Computed values

monoclinic Mg2Pd2TeSeO12 (C2, no. 5) was studied in r²SCAN+rVV10, where its hole eff. mass (directional harmonic avg.) equals 2.486 m_e.

Within r²SCAN, cubic cuprous oxide (Cu2O) (Pn-3m, no. 224) (applied [110]–[001] shear of +6.75%) is found to have a hole eff. mass (directional harmonic avg.) of 0.412 m_e, a strain energy of 1.260 meV per atom and a shear component of the stress tensor of 0.497 GPa. In experiments on unstrained Cu2O (cuprite, Pn-3m), the hole mass is 0.58 m_e.

monoclinic Sc2ZnSnN4 (Pm, no. 6) was studied in HSE12s (remark: doubtful), where its hole eff. mass (directional harmonic avg.) equals 1.639 m_e.

tetragonal Ag2BaNb2O7 (I4/mmm, no. 139) was studied in r²SCAN, where its hole eff. mass (directional harmonic avg.) equals 1.678 m_e.

orthorhombic ZrGeSiN4 (Imma, no. 74) was studied in GGA-PBEsol (remark: doubtful), where its hole eff. mass (directional harmonic avg.) equals 0.711 m_e.

Within HSE06+D3(BJ), rhombohedral UO2H2 (R-3m, no. 166) (remark: doubtful) is found to have a hole eff. mass (directional harmonic avg.) of 0.734 m_e.

Within r²SCAN, orthorhombic SrSn3Ti4O12 (Amm2, no. 38) (-0.5% uniaxial strain parallel to [010]) (remark: doubtful) is found to have a hole eff. mass (directional harmonic avg.) of 0.882 m_e.

Within GGA-PBEsol, rhombohedral SrAl2HfO6 (R32, no. 155) (remark: doubtful) is found to have a hole eff. mass (directional harmonic avg.) of 1.035 m_e.

Mg4Zn4Se7Te (P3m1) was studied in r²SCAN, where its hole eff. mass (directional harmonic avg.) equals 0.484 m_e.

trigonal CdZn2Se2Te (P3m1, no. 156) (at the lattice parameters of MgZn2Se2Te) was studied in r²SCAN, where its hole eff. mass (directional harmonic avg.) equals 0.309 m_e.

Within r²SCAN, monoclinic Ga3Al2As4Sb (Cm, no. 8) (at the lattice parameters of Ga3Al2P4Sb) is found to have a hole eff. mass (directional harmonic avg.) of 0.215 m_e.

Within mTASK, rhombohedral Li2MgBeN2 (R3m, no. 160) is found to have a hole eff. mass (directional harmonic avg.) of 0.861 m_e.

Within rev-vdW-DF2, triclinic nitrogen (N) (P-1, no. 2) (uniaxial ε_[010] = +1.5%, ε⊥ = 0) (remark: doubtful) is found to have a hole eff. mass (directional harmonic avg.) of 5.101 m_e.

tetragonal Ga2Al4P3Sb3 (P-4m2, no. 115) ((001) biaxial strain, ε = -3.6%) was studied in r²SCAN (remark: doubtful), where its hole eff. mass (directional harmonic avg.) equals 0.219 m_e.

InGe3O6H3 (R3m) was studied in mBJ (remark: doubtful), where its hole eff. mass (directional harmonic avg.) equals 3.464 m_e.

Within r²SCAN, CdAl4SbAs3Se (Pm) (+2.25% biaxial strain in the (100) plane, other dimensions held) is found to have a hole eff. mass (directional harmonic avg.) of 0.296 m_e, a strain energy of 12.09 meV per atom and an average in-plane stress (tensile positive) of 3.328 GPa.

Within r²SCAN, cubic LiYNiSn (F-43m, no. 216) is found to have a hole eff. mass (directional harmonic avg.) of 0.282 m_e.

Within PBEsol+D3(BJ), hexagonal NaCaLuH6 (P-6, no. 174) ((11-20) biaxial strain, ε = -0.8%) (remark: doubtful) is found to have a hole eff. mass (directional harmonic avg.) of 1.528 m_e.

Within GGA-PBEsol, orthorhombic Mg2AsN3 (Cmce, no. 64) is found to have a hole eff. mass (directional harmonic avg.) of 0.958 m_e.

Within r²SCAN+rVV10, fcc argon (remark: doubtful) is found to have a hole eff. mass (directional harmonic avg.) of 2.311 m_e.

trigonal GeSb4Se7 (P-3m1, no. 164) was studied in r²SCAN+rVV10 (remark: doubtful: the gap is so narrow that the bands may be inverted), where its hole eff. mass (directional harmonic avg.) equals 0.173 m_e.

CaS2C2O6H6 (R-3) was studied in SOGGA (remark: doubtful), where its hole eff. mass (directional harmonic avg.) equals 6.731 m_e.

orthorhombic C7BrF4N (Pna2_1, no. 33) was studied in LDA, where its hole eff. mass (directional harmonic avg.) equals 2.795 m_e.

Within SCAN+rVV10, triclinic C10H24Cu2N4O8 (P-1, no. 2) (external pressure of 1 GPa) (remark: not the ground state; doubtful) is found to have a hole eff. mass (directional harmonic avg.) of 2.916 m_e.